{"compound": "rhombohedral NiPd (10-10)", "space_group": "R-3m, rhombohedral", "system": "6.1 Å film", "method": "DFT (PBEsol)", "average nearest-neighbor distance [Å]": 2.461, "z_max − z_min of the slab's atomic positions [Å]": 4.968, "separation of the closest pair of atoms [Å]": 2.365}
{"compound": "LiAlS2", "space_group": "P3m1", "system": "(11-20) surface, 9.4 Å film", "method": "DFT (PBE)", "remark": "doubtful: it includes the strain energy of another functional's geometry", "surface energy per unit area [J/m^2]": 0.28}
{"compound": "theta-CuGa2 (001)", "space_group": "P4/mmm, tetragonal", "system": "11.5 Å film", "method": "PW91", "average DOS within approximately ±0.2 eV of the Fermi level [states/eV per atom]": 0.394}
{"compound": "trigonal Al2AsSb", "space_group": "P3m1, trigonal", "system": "Sn incorporated on the Sb sublattice, 1 in 9", "method": "DFT (PBE)", "lattice constant a [Å]": 4.204, "lattice constant c [Å]": 6.997, "doped-site bond distance d_avg, averaged over the 4 nearest neighbours [Å]": 2.635, "relative change in volume per atom [%]": -0.108}
{"compound": "zinc blende CuI (110)", "system": "6.3 Å film", "method": "PBE+D3(BJ)", "surface energy per unit area [J/m^2]": 0.25}
{"compound": "Li6CdBr8", "space_group": "Fm-3m", "method": "PBE+D3(BJ)", "conduction-band effective mass [m_e]": 0.36}
{"compound": "hcp Cd", "method": "PBEsol+D3(BJ)", "remark": "doubtful", "average DOS within approximately ±0.2 eV of the Fermi level [states/eV per atom]": 0.259}
{"compound": "orthorhombic MoPt2Si3", "space_group": "Pmc21, orthorhombic", "method": "vdW-DF-cx", "average DOS within approximately ±0.4 eV of the Fermi level [states/eV per atom]": 0.216}
{"compound": "CsCl-type CoSi", "space_group": "Pm-3m, cubic", "system": "Pt incorporated on the Co sublattice, 25% Pt", "method": "DFT (PBE)", "net spin magnetization integrated over the cell [μB]": 1.237, "largest local magnetic moment (spin contribution) [μB]": 0.406}
{"compound": "trigonal CGeSi2 (11-20)", "space_group": "P3m1, trigonal", "system": "8.7 Å film", "method": "DFT (PBE)", "average nearest-neighbor distance [Å]": 2.068, "z_max − z_min of the slab's atomic positions [Å]": 8.726, "separation of the closest pair of atoms [Å]": 1.784}
{"compound": "NaCl-type PSn (001)", "system": "11.2 Å film", "method": "DFT (PBE)", "work function Φ [eV]": 4.49}
{"compound": "trigonal HgMgTe3Zn (11-20)", "space_group": "P3m1, trigonal", "system": "4.5 Å film", "method": "HSE06@PBE", "E_vac − E_CBM [eV]": 3.12}
{"compound": "TaTiRu2", "space_group": "P4/mmm", "system": "(110) surface, 8.8 Å film", "method": "PET-OMat-S (machine-learned potential)", "surface energy per unit area [J/m^2]": 2.23}
{"compound": "monoclinic NbRe2ScTa2", "space_group": "Cm, monoclinic", "method": "DFT (PBE)", "mean interatomic distance between niobium and its 6 nearest neighbouring atoms [Å]": 2.695, "mean interatomic distance between tantalum and its 6 nearest neighbouring atoms [Å]": 2.899}
{"compound": "SnTiS4", "space_group": "P-3m1", "system": "In substituting for Ti, 1 in 4", "method": "WC", "remark": "doubtful", "net spin magnetization integrated over the cell [μB]": 0.000, "largest local magnetic moment (spin contribution) [μB]": 0.000}
{"compound": "In2SSe", "system": "Sb incorporated on the Se sublattice in a sheet, 11.1% Sb", "method": "DFT (PBEsol)", "remark": "doubtful", "work function Φ [eV]": 5.54}
{"compound": "trigonal CrFeTe2 (11-20)", "space_group": "P-3m1, trigonal", "system": "4.0 Å film", "method": "DFT-LDA", "work function Φ [eV]": 4.37}
{"compound": "Pt3S3Se2Te", "system": "free-standing 2D crystal", "method": "HSE06@PBE", "calculated band-gap energy [eV]": 1.94}
{"compound": "tetragonal Ga6La", "space_group": "P4/nbm, tetragonal", "method": "DFT (PBEsol)", "remark": "doubtful", "average DOS within approximately ±0.4 eV of the Fermi level [states/eV per atom]": 0.164}
{"compound": "ThCr2Si2-type Co2LaP2", "method": "DFT (PBEsol)", "average DOS within approximately ±0.2 eV of the Fermi level [states/eV per atom]": 0.740, "spin polarization P close to the Fermi level [%]": 35.77, "largest local magnetic moment (spin contribution) [μB]": 0.392, "experimental value": "ordered moment = 0.46 μB (single crystal, for Co, 2 K, spontaneous magnetisation per Co)"}
{"compound": "In3GaTe4", "space_group": "Pm", "system": "sheet, 3 layers", "method": "r2SCAN+D3(BJ)", "conduction-band effective mass [m_e]": 0.17}
{"compound": "hexagonal GeO2 (0001)", "system": "5.6 Å film", "method": "DFT (PBEsol)", "ionization energy [eV]": 7.98}
{"compound": "monoclinic BiSbSe2Te", "space_group": "P2/m, monoclinic", "system": "free-standing 2D crystal, 1 layer", "method": "DFT-LDA", "E_form [eV per atom]": -0.15}
{"compound": "orthorhombic SSeSn (110)", "space_group": "Imma, orthorhombic", "system": "10.6 Å film", "method": "HSE06@PBE", "calculated band-gap energy [eV]": 1.31, "experimental value": "SSeSn (alloy, P-3m1): band gap = 1.59 eV (nanostructure, diffuse reflectance)"}